DFT results

PbSe3TeZn3 in P3m1, trigonal, constrained to the CdZn3Se3Te lattice
functional: DFT (PBEsol)
theoretical band gap: 0.56 eV

Ag3Pd5 in Cmmm, orthorhombic
functional: HISS
theoretical band gap: 0.00 eV

HgMg3Te3Se in Pm
functional: HSE06 hybrid DFT
theoretical band gap: 1.58 eV

CdMg3S2Te2 in Pm, +1.5% biaxial strain in the (001) plane, other dimensions held
functional: HSE06 hybrid DFT
theoretical band gap: 1.85 eV

IrPtW2 in P4/mmm, tetragonal
functional: MS-B86bl
theoretical band gap: 0.00 eV

Al2AsIn2P3 in Pmm2, orthorhombic
functional: DFT (PBEsol)
theoretical band gap: 1.09 eV

Nb2Mo3Si in Cmmm
functional: r2SCAN meta-GGA
theoretical band gap: 0.00 eV

N4Nb2RuTa in Pmm2, orthorhombic
functional: HSE06 hybrid DFT
theoretical band gap: 0.00 eV

AgAu3Bi2 in I4/mmm, tetragonal
functional: HSE12s
theoretical band gap: 0.00 eV

BaO7Si2Zr in C2, monoclinic, constrained to the SrZrSi2O7 lattice
functional: HSE06 hybrid DFT
theoretical band gap: 6.24 eV

InSiTe4TlZn in I222, orthorhombic, uniaxial strain ε = +0.5% along [100]
functional: HISS
theoretical band gap: 0.68 eV

Fe7Mn in Fm-3m, cubic, constrained to the MnNi7 lattice
functional: r2SCAN+rVV10
theoretical band gap: 0.00 eV

GeS2 in P41212, tetragonal
functional: DFT (PBEsol)
theoretical band gap: 1.65 eV
measured: GeS2 (amorphous): optical gap = 3.07 eV (298 K, Tauc gap)

Hf2N3Nb2 in I4/mmm, tetragonal
functional: DFT (PBEsol)
theoretical band gap: 0.00 eV

GeSc2Si in Amm2, orthorhombic, applied [010]–[001] shear of +2.25%
functional: N12-SX
theoretical band gap: 0.00 eV

C40 Si2V, uniaxial strain ε = -2.4% along [11-20]
functional: DFT (PBEsol)
theoretical band gap: 0.00 eV
measured: unstrained Si2V (P6222): band gap = 0 eV (a metal, no gap)

RbBrF6 in R-3m, -1.5% biaxial strain in the (10-10) plane
functional: TPSSh
theoretical band gap: 4.94 eV

AtClH8N2 in F-43m, cubic
functional: r2SCAN+D3(BJ)
theoretical band gap: 4.13 eV

Bi4KRb3Sr4 in I4mm, tetragonal
functional: MN15
theoretical band gap: 1.86 eV

Gd2BiO2 in I4/mmm, +2% biaxial strain in the (001) plane, other dimensions held
functional: r2SCAN meta-GGA
theoretical band gap: 0.00 eV

AlIn2N3 in Pm, monoclinic
functional: HSE06 hybrid DFT
theoretical band gap: 1.49 eV

Al2Ru in P4/mmm, tetragonal
functional: r2SCAN-L
theoretical band gap: 0.00 eV
measured: Al2Ru (Fddd): band gap = 0.3 eV (polycrystal, 95% dense, Arrhenius fit of resistivity above 500 K)

BrClN in P-1, triclinic
functional: HSE06+D3(BJ)
theoretical band gap: 3.18 eV

Mg3S4TeZn2 in P1, triclinic
functional: AM05
theoretical band gap: 2.46 eV